[PBEsol+DMFT] trigonal Ti2VHfS8 (P3m1): largest long-lived d-shell local moment in the paramagnetic state = 0.796 μ_B, largest instantaneous d-shell magnetic moment = 1.890 μ_B, quasiparticle mass enhancement = 1.695
[DFT-PBEsol] monoclinic TiZr2S5Se (Cm) (remark: doubtful): average electron effective mass = 0.62 m_0
[DFT-PBEsol] SiGe (P63mc), +1% biaxial strain in the (10-10) plane: cell volume per atom = 21.5 Å3/atom
[rVV10] rhombohedral Sc2MgTe4 (R-3m): formation energy = -1.04 eV atom⁻¹
[DFT (LDA)] monoclinic ordered K0.5Rb0.5IO3 (Pm) (remark: doubtful: it includes the strain energy of another functional's geometry): formation energy = -1.14 eV atom⁻¹
[DFT-r2SCAN] tetragonal BiSeO (I4/mmm) (remark: without LO-TO splitting): highest Γ-point phonon frequency = 398 1/cm
[mBEEF] tetragonal ordered ZnGe0.5Si0.5Sb2 (I-4): formation energy = -0.01 eV atom⁻¹
[MACE-MPA-0 (machine-learned potential)] InGaTe2 (I4/mcm) (remark: doubtful: this method may have relaxed the cell to another structure than the given one): cell volume per atom = 32.6 Å3/atom
[DFT-PBEsol] tetragonal Pd3Fe (I4/mmm): calculated band-gap energy = 0.00 eV; vs expt.: Pd3Fe (Pm-3m): band gap = 0 eV (a metal, no gap)
[DFT-r2SCAN] tetragonal LuLaCa2 (P4mm): calculated band-gap energy = 0.00 eV
[MACE-MPA-0 (machine-learned potential)] orthorhombic WErO4 (Cmmm) (remark: without LO-TO splitting): highest Γ-point phonon frequency = 764 1/cm
[DFT-PBEsol] monoclinic PtSi3C3Sn (Pm): electronic density of states near the Fermi level (within about 0.2 eV) = 0.213 states/eV per atom, Hill shear modulus = 48.50 GPa, Young's modulus (Voigt–Reuss–Hill average) = 132.2 GPa, isotropic Poisson ratio (VRH) = 0.362, longitudinal acoustic velocity (polycrystalline average) = 5.817 km s⁻¹, transverse elastic wave velocity in the polycrystal = 2.701 km s⁻¹
[SCAN] tetragonal InAlPBi (P-4m2) (remark: doubtful: it includes the strain energy of another functional's geometry): formation energy = -0.17 eV atom⁻¹
[PET-OMAD-S (machine-learned potential)] tetragonal ordered Mg0.2Cd0.8S (I-4m2): wavenumber of the lowest-lying optical phonon at the Brillouin zone centre (negative if imaginary) = 41.18 1/cm
[rVV10] trigonal PtTi2S4Se2 (P3m1), fixed Hf2PtS4Se2 cell (remark: doubtful: the gap is so narrow that the bands may be crossed or inverted): calculated band-gap energy = 0.06 eV
[r2SCAN+rVV10] hexagonal BN, [11-20]–[1-100] shear strain: +3% (remark: without LO-TO splitting): highest Γ-point phonon frequency = 1390 1/cm; vs expt.: unstrained BN (hexagonal, P63/mmc): highest zone-centre phonon = 1370 cm⁻¹ (Lorentz oscillator parameters from literature infrared data)
[mBEEF] tetragonal VCu2S4 (P-42m), (001) in-plane biaxial strain of +2.4%: electronic density of states near the Fermi level (within about 0.2 eV) = 0.792 states/eV per atom
[optPBE-vdW] tetragonal InAuCu2 (P4/mmm): incompressibility = 105 GPa
[rev-vdW-DF2] trigonal Zn2PbSrO2S2 (P3m1): average electron effective mass = 0.26 m_0
[DFT-HSE06] hexagonal GaTa2ZrC2 (P63mc): electronic density of states near the Fermi level (within about 0.4 eV) = 0.248 states/eV per atom
[DFT-r2SCAN] CoNiAgIr (Pmm2), +1% uniaxial strain along [010]: magnetic moment = 0.92 μ_B/atom
[PBE0] rhombohedral ZnPb3STe3 (R3m) (remark: doubtful: this method may have relaxed the cell to another structure than the given one): cell volume per atom = 30.8 Å3/atom
[DFT-PBEsol] AlGaV2O8 (C2/m): formation energy = -2.42 eV atom⁻¹
[rMS-RPBEl] tetragonal RbNaSe (P4/nmm): formation energy = -0.83 eV atom⁻¹
[DFT (LDA)] orthorhombic ZnSbP (I212121): formation energy = 0.00 eV atom⁻¹
[DFT-PBEsol] triclinic Bi3SnIn5Te (P1): cell volume per atom = 37.1 Å3/atom
[PET-OMat-S (machine-learned potential)] Sc3Cu3SiGe2 (P-62m): incompressibility = 108 GPa
[DFT-r2SCAN] fluorite-type CoSi2 (Fm-3m), (001) in-plane biaxial strain of -1%: cell volume per atom = 12.4 Å3/atom; vs expt.: unstrained CoSi2 (Fm-3m): volume = 12.87 Å³/atom (diffraction)
[PET-MAD-S 1.6 (machine-learned potential)] Nb4N5 (I4/m), +0.8% biaxial strain in the (001) plane: wavenumber of the lowest-lying optical phonon at the Brillouin zone centre (negative if imaginary) = 112.4 1/cm
[DFT-r2SCAN] triclinic ordered RuAl0.75In2.25 (P1), under biaxial strain of +2.4% in the (001) plane, other dimensions fixed (remark: without LO-TO splitting): highest Γ-point phonon frequency = 316 1/cm
[rVV10] monoclinic Sc2LaBr3At6 (Cm): formation energy = -1.39 eV atom⁻¹
[HSE06+D3] rhombohedral BSe (R-3m): cell length a = 3.234 Å, lattice parameter c = 21.71 Å, ρ = 4.550 g/cm³, average nearest-neighbor distance = 1.881 Å